When As1 N1 Sc3 (space group Cmcm) is calculated with r2SCAN, the magnitude of the N quadrupole coupling constant is 0.685 MHz and the highest-frequency N NQR line is 0.602 MHz.

When Cl9 Na2 O2 Pr4 (space group P2<sub>1</sub>/m) is calculated with r2SCAN, the magnitude of the O quadrupole coupling constant is 0.358 MHz and the highest-frequency O NQR line is 0.100 MHz.

We ran r2SCAN on Al1 Ni1 Sc1 (space group Pnma) and found that its magnitude of the Ni quadrupole coupling constant is 22.1 MHz, its highest-frequency Ni NQR line is 12.7 MHz, its V<sub>zz</sub>(Al) is 1.33 ×10²¹ V/m², its (V<sub>xx</sub> − V<sub>yy</sub>)/V<sub>zz</sub> at the Al site is 0.96, its magnitude of the Al quadrupole coupling constant is 4.70 MHz and its highest-frequency Al NQR line is 1.25 MHz.

We ran r2SCAN on Cr1 Mg2 Mn3 S8 (space group C2/m) and found that its magnitude of the Cr quadrupole coupling constant is 5.66 MHz and its highest-frequency Cr NQR line is 2.84 MHz.

When As2 Cs2 O7 Sr1 (space group C2/c) is calculated with r2SCAN, the magnitude of the Sr quadrupole coupling constant is 26.7 MHz, the highest-frequency Sr NQR line is 4.41 MHz, the V<sub>zz</sub>(As) is 15.0 ×10²¹ V/m², the (V<sub>xx</sub> − V<sub>yy</sub>)/V<sub>zz</sub> at the As site is 0.10, the magnitude of the As quadrupole coupling constant is 113 MHz and the highest-frequency As NQR line is 56.5 MHz.

When In6 La2 Sr1 (space group P6/mmm) is calculated with r2SCAN, the magnitude of the La quadrupole coupling constant is 8.21 MHz, the highest-frequency La NQR line is 1.76 MHz, the V<sub>zz</sub>(In) is 5.03 ×10²¹ V/m², the (V<sub>xx</sub> − V<sub>yy</sub>)/V<sub>zz</sub> at the In site is 0.30, the magnitude of the In quadrupole coupling constant is 94.0 MHz and the highest-frequency In NQR line is 15.5 MHz.

We ran r2SCAN on La2Zn4In3Al (space group P-4m2) and found that its magnitude of the Al quadrupole coupling constant is 7.92 MHz and its highest-frequency Al NQR line is 2.38 MHz.

We ran r2SCAN on calcium chromate(VI) (CaCrO<sub>4</sub>) (space group Cmcm) and found that its magnitude of the Cr quadrupole coupling constant is 1.18 MHz and its highest-frequency Cr NQR line is 0.598 MHz. Experimentally, CaCrO4 (I41/amd) has a quadrupole coupling of 4.55 MHz (for Cr, for ⁵³Cr, at 295 K, by nuclear magnetic resonance).

When Ca2 Ni2 Si1 (space group Immm) is calculated with r2SCAN, the magnitude of the Ni quadrupole coupling constant is 17.7 MHz, the highest-frequency Ni NQR line is 8.97 MHz, the V<sub>zz</sub>(Si) is 3.54 ×10²¹ V/m² and the (V<sub>xx</sub> − V<sub>yy</sub>)/V<sub>zz</sub> at the Si site is 0.49.

We ran r2SCAN on Al2 Ga1 Hf3 Ir2 Ni1 (space group Amm2) and found that its magnitude of the Ga quadrupole coupling constant is 17.5 MHz, its highest-frequency Ga NQR line is 9.16 MHz, its V<sub>zz</sub>(Al) is 1.21 ×10²¹ V/m², its (V<sub>xx</sub> − V<sub>yy</sub>)/V<sub>zz</sub> at the Al site is 0.63, its magnitude of the Al quadrupole coupling constant is 4.29 MHz and its highest-frequency Al NQR line is 1.21 MHz.

When RbBiMgSe3 (space group P21/m) is calculated with r2SCAN+rVV10, the magnitude of the Bi quadrupole coupling constant is 131 MHz, the highest-frequency Bi NQR line is 21.8 MHz, the V<sub>zz</sub>(Mg) is 0.71 ×10²¹ V/m², the (V<sub>xx</sub> − V<sub>yy</sub>)/V<sub>zz</sub> at the Mg site is 0.43, the magnitude of the Mg quadrupole coupling constant is 3.42 MHz and the highest-frequency Mg NQR line is 0.991 MHz.

We ran r2SCAN on Al1 Cu3 Ge4 Sr2 (space group P-4m2) and found that its magnitude of the Al quadrupole coupling constant is 3.89 MHz and its highest-frequency Al NQR line is 1.17 MHz.

We ran r2SCAN on Cu1 Ir3 Sb4 Sr2 (space group P-4m2) and found that its magnitude of the Cu quadrupole coupling constant is 3.09 MHz and its highest-frequency Cu NQR line is 1.54 MHz.

We ran r2SCAN+rVV10 on C10 F14 N1 Na1 (space group P-1) and found that its magnitude of the N quadrupole coupling constant is 5.33 MHz and its highest-frequency N NQR line is 5.27 MHz.

We ran r2SCAN+rVV10 on Ba3 La3 Sc1 Te8 (space group R-3m) and found that its magnitude of the La quadrupole coupling constant is 10.3 MHz, its highest-frequency La NQR line is 2.16 MHz, its V<sub>zz</sub>(Sc) is -0.23 ×10²¹ V/m², its (V<sub>xx</sub> − V<sub>yy</sub>)/V<sub>zz</sub> at the Sc site is 0.00, its magnitude of the Sc quadrupole coupling constant is 1.22 MHz and its highest-frequency Sc NQR line is 0.262 MHz.

We ran r2SCAN on In1 Na1 O12 S3 Zn1 (space group R3c) and found that its magnitude of the Zn quadrupole coupling constant is 0.397 MHz, its highest-frequency Zn NQR line is 0.119 MHz, its V<sub>zz</sub>(In) is 0.47 ×10²¹ V/m², its (V<sub>xx</sub> − V<sub>yy</sub>)/V<sub>zz</sub> at the In site is 0.00, its magnitude of the In quadrupole coupling constant is 8.78 MHz and its highest-frequency In NQR line is 1.46 MHz.